Computed values

PET-OMat-S (machine-learned potential) gives Mg2CdZnO4 (#156) (+1% biaxial strain in the (11-20) plane) a volume of 13.5 Å^3/atom.
optB88-vdW gives WTa3SeTe7 (#6) a volume of 27.2 Å^3/atom.
GFN1-xTB (tight binding) gives SiC (#187) a volume of 9.8 Å^3/atom. When SiC (R3m) is measured, the volume is 10.35 Å³/atom (diffraction).
PET-OMAD-S (machine-learned potential) gives Mg2AsI (#160) a volume of 31.2 Å^3/atom.